Compound	Symmetry	System	Method	Remark	Calculated VBM–CBM gap [eV]	experiment
F3ISn2	Cmcm, no. 63	-	DD-r²SCANH with spin-orbit coupling	-	3.83	-
CCs4N2Pt	Cm, no. 8	-	HSE06 hybrid DFT	-	2.52	-
IrSi3As3	Cm	-	r²SCAN+rVV10	-	1.18	band gap 1.2 eV (powder, diffuse reflectance)
CrO3Sc	R3c, no. 161	-	HSE06 hybrid DFT	-	4.63	-
Ca3Cu2P4Zn2	P-3m1, no. 164	-	r²SCAN+rVV10	-	0.16	-
B2O3	I4_122, no. 98	-	r2SCAN meta-GGA	-	7.85	B2O3 (α, hexagonal, P3121): band gap 9.0 eV
F25SmSr3Zr4	Cm, no. 8	-	PBE0	4f levels left out	9.06	-
Cs3F9Ho2	R3m, no. 160	-	HSE06 hybrid DFT	4f levels left out	8.87	-
Ca2MgWO6	R3	start: r²SCAN	GW (G0W0@r²SCAN)	-	5.46	-
RbCa2InBr6	Amm2	-	DD-r²SCANH with spin-orbit coupling	-	5.38	-
AgBBe3Se5	P1, no. 1	-	HSEsol	-	3.18	-
CuLi3S2	Ibam, no. 72	-	HSE06 hybrid DFT	-	3.06	-
CuPSe	Pnma	-	r²SCANh	-	0.00	-
BaCu2Sb2	P4/nmm	-	HSE06 hybrid DFT	-	0.00	-
Br6Cs2ScTl	Fm-3m, no. 225	start: r²SCAN	GW (G0W0@r²SCAN)	-	5.37	-
AgF7Lu2	Cmc2_1, no. 36	-	r2SCAN meta-GGA	-	4.06	-
Lu2Hf5O13	P1	-	r²SCANh	-	5.70	-
CsHf2LuO6	P-3m1, no. 164	-	HSEsol	-	4.13	-
chalcopyrite CuGaS2	-	-	DD-r²SCANH with spin-orbit coupling	-	2.29	band gap 2.44 eV (chalcopyrite)
LiO4Pd2Rb3	P2/m, no. 10	-	HSE06 hybrid DFT	-	2.50	-
Li2O4TiZn	Pmn2_1, no. 31	-	r2SCAN meta-GGA	-	4.76	-
CsKO2	Imm2, no. 44	-	HSE06 hybrid DFT	-	3.32	-
Cs2F5O2Pa	C2/c, no. 15	-	r²SCAN+rVV10	-	2.55	-
Ba2HfO6Re	P4/mmm, no. 123	-	r2SCAN meta-GGA	-	1.44	-